Compound & Symmetry & lab value & Theory & Remark & Result \\
\hline
AlSCl & R3m & - & rev-vdW-DF2 & - & lowest zone-center optical phonon frequency (negative if imaginary) 76.24 cm⁻¹; lattice thermal conductivity (κ$_{xx}$ + κ$_{yy}$ + κ$_{zz}$)/3 at 300 K 7.221 W m-1 K-1; κ$_{L}$ (⊥ c, 300 K) 10.07 W m-1 K-1; average κ$_{L}$ at 300 K (isotopically pure) 7.392 W m-1 K-1 \\
PbSnO$_{3}$ & R$\bar{3}$ & PbSnO3 (Fd-3m): volume = 15.39 Å³/atom (diffraction) & PET-OMAD-S (machine-learned potential) & doubtful: it relaxed to a cell whose proportions differ from the given one's by over 8% & volume per atom 16.4 Å³/atom \\